Calculated properties

Task: estimate the PBE0 result for orthorhombic MgTa2Se6 (Imm2, #44).
Answer: mean atomic volume 25.0 A^3/atom

Task: estimate the HSE result for tetragonal LiY2AuO2Te2 (P-4m2, #115) (+1.6% [100] uniaxial strain).
Answer: calculated VBM–CBM gap 1.36 eV

Q: What does GGA-PBEsol give for orthorhombic Re5Ga (Cmmm, #65) ((100) biaxial strain, ε = -1.5%)?
A: The lowest zone-center optical phonon frequency (negative if imaginary) is 88.86 cm-1.

Task: estimate the rVV10 result for CoC2N2S2 (C2/m) (at 2 GPa) (remark: doubtful).
Answer: lowest zone-center optical phonon frequency (negative if imaginary) 88.65 cm-1

Q: What does GGA-PBEsol give for tetragonal KAuSe2 (P4/mbm, #127) ((100) biaxial strain, ε = -3%)?
A: The mean atomic volume is 26.2 A^3/atom.
Experimentally, unstrained KAuSe2 (P4/mbm) has a volume of 27.16 Å³/atom (diffraction).

Task: estimate the HSE result for rhombohedral Zr2Pt2GeSi (R3m, #160).
Answer: calculated VBM–CBM gap 1.66 eV

Q: What does PBEsol+D3 give for CaIn2P2 (R-3m)?
A: The calculated VBM–CBM gap is 0.36 eV.

Q: What does r²SCAN give for cubic PdRhIn2 (Fm-3m, #225)?
A: The E_f is -0.51 eV/atom.

Q: What does optB88-vdW give for rhombohedral Sc2SbAs (R-3m, #166)?
A: The mean atomic volume is 23.0 A^3/atom.

Q: What does DFT-LDA give for monoclinic MgCd2HgSSe3 (Pm, #6)?
A: The bulk modulus K is 62 GPa.

Task: estimate the r2SCAN+rVV10 result for TaVMn4Ga2 (I4/mmm) (remark: doubtful).
Answer: E_f -0.24 eV/atom

Task: estimate the GGA-PBEsol result for orthorhombic WRuAl2 (Cmcm, #63).
Answer: mean atomic volume 14.3 A^3/atom